First-principles data

crystal & symmetry & case & method & remark & result & expt. \\
\hline
GdIr2 & Fd-3m & - & r2SCANh & - & volume 17.9 Å³/atom & volume = 17.93 Å³/atom (diffraction) \\
monoclinic copper(II) fluoride & - & - & r2SCAN-L & - & volume 11.7 Å³/atom & volume = 11.57 Å³/atom (diffraction) \\
Zr$_2$Ga & I4/mcm, no. 140 & - & BLYP & - & volume 21.2 Å³/atom & volume = 20.39 Å³/atom (diffraction) \\
IrSi$_3$ (iridium trisilicide) & P6$_3$mc, no. 186 & - & MS2 & - & volume 15.2 Å³/atom & volume = 13.57 Å³/atom (diffraction) \\
trigonal antimony triiodide & - & - & OFR2 & - & volume 41.3 Å³/atom & volume = 42.20 Å³/atom (diffraction) \\
BaEr$_2$ZnO$_5$ & Pnma, no. 62 & - & revPBE+D3 & 4f levels left out & calculated band gap 3.17 eV & - \\
ReCl$_3$ (rhenium trichloride) & R$\bar{3}$m, no. 166 & - & HSEsol & it relaxed far from the starting structure & calculated band gap 1.74 eV & - \\
B1 lanthanum monosulfide & - & - & revPBE & - & lattice constant a 5.916 Å & a = 5.854 Å \\
α-sodium antimony disulfide & - & - & PBEsol & - & energy of formation -0.70 eV/atom & - \\
m-lithium zirconate & - & on the r2SCAN structure & RPA & from hcp Zr & energy of formation -2.96 eV/atom & formation enthalpy = -1777 kJ/mol, or -3.069 eV/atom (298.15 K, isoperibol solution calorimetry) \\
Bi$_4$Si$_3$O$_{12}$ (bismuth orthosilicate) & I$\bar{4}$3d, no. 220 & - & r2SCAN & - & lattice constant a 10.309 Å & a = 10.287 Å (diffraction) \\
C15 lanthanum dialuminide & - & - & HSEsol & - & lattice constant a 8.078 Å & a = 8.125 Å (C15) \\
K$_4$Nb$_2$S$_{11}$ & Pca2$_1$, no. 29 & - & LAK & - & energy of formation -1.10 eV/atom & - \\
rock-salt barium sulfide & Fm$\bar{3}$m, no. 225 & on the r2SCAN+rVV10 structure & G0W0@r2SCAN & - & calculated band gap 3.93 eV & band gap = 3.78 eV (rock salt, indirect) \\
Ruddlesden-Popper Ba$_3$Zr$_2$S$_7$ & P4$_2$/mnm, no. 136 & - & PBE+D3 & - & lattice constant a 7.074 Å; lattice constant c 25.147 Å & a = 7.079, c = 25.437 Å (n=2 Ruddlesden-Popper, with octahedral rotation, single crystal, single-crystal X-ray diffraction) \\
GdIn3 & Pm-3m & - & HSE06+D3 & in its own antiferromagnetic order & net moment 0.00 μB/atom & - \\
HgIn2Se4 & I-4 & - & B3LYP & - & calculated band gap 1.64 eV & band gap = 1.45 eV \\
BiCuOSe (bismuth copper oxyselenide) & P4/nmm, no. 129 & - & LAK & - & elastic constant C33 89.9 GPa; elastic constant C44 13.2 GPa; elastic constant C66 36.9 GPa & - \\
ilmenite nickel titanate & R$\bar{3}$, no. 148 & - & r2SCANh & - & calculated band gap 3.83 eV & - \\
β-Ti$_3$Au & Pm$\bar{3}$n, no. 223 & - & r2SCAN-L & - & lattice constant a 5.099 Å & a = 5.095 Å (A15) \\
BaZnP$_2$O$_7$ (barium zinc pyrophosphate) & P$\bar{1}$, no. 2 & - & r2SCAN0 & - & electronic permittivity 2.68 & - \\
SrFe$_2$As$_2$ (Sr-122) & I4/mmm, no. 139 & - & revPBE & the same as without the splitting, since it is a metal in revPBE & highest phonon at Γ with LO-TO splitting 263 cm⁻¹ & - \\
Co$_2$VGa & Fm$\bar{3}$m, no. 225 & - & revPBE+D3 & - & energy of formation -0.36 eV/atom & formation enthalpy = -113 kJ/mol, or -0.294 eV per atom (at 298 K, by direct synthesis calorimetry) \\
orpiment (arsenic trisulfide) & P2$_1$/c, no. 14 & - & r2SCAN & - & cohesive energy 3.09 eV per atom & As2S3 (phase not stated): cohesive energy = 3.32 eV per atom (heats of formation) \\
rock-salt yttrium antimonide & - & - & MS2 & - & lattice constant a 6.174 Å & a = 6.163 Å (rock salt, powder XRD refinement) \\
Na2Ti2As2O & I4/mmm & - & optB86b-vdW & - & spin moment of Ti 0.07 μB & - \\
YMnO3 & P63cm & - & vdW-DF3-opt2 & in its own antiferromagnetic order & net moment 0.00 μB/atom & YMnO3 (hexagonal, P63cm): saturation moment per atom = 0.04 μB (in a saturating field, average per Mn over oxygen-deficient strained film on Al2O3 with coexisting ferromagnetic and antiferromagnetic regions, SQUID magnetometry) \\
PtPb & P63/mmc & - & r2SCAN, corrected for spin-orbit coupling & - & energy of formation -0.23 eV/atom & formation enthalpy = -69.39 kJ/mol (high-temperature direct synthesis calorimetry) \\
K$_4$Nb$_6$O$_{17}$ (tetrapotassium hexaniobate) & Pna2$_1$, no. 33 & - & revPBE & the highest of several in any direction & LO phonon at Γ 886 cm⁻¹ & - \\
rock-salt NaF & Fm-3m & - & BLYP & - & longitudinal speed of sound 5.61 km/s; transverse speed of sound 3.33 km/s; Debye temperature 465 K & longitudinal speed of sound = 5.666 km/s (isotropic speed), transverse speed of sound = 3.34 km/s (rock salt, polycrystal), Debye temperature = 492 K (cubic, single crystal) \\
D019 Sc$_3$In & - & - & r2SCAN & - & spin moment of Sc 0.46 μB & ordered moment = 0.045 μB (for Sc, zero-field magnetization extrapolated to T = 0) \\
LiEuPSe$_4$ & Ama2, no. 40 & - & vdW-DF-cx & - & energy of formation -0.90 eV/atom & - \\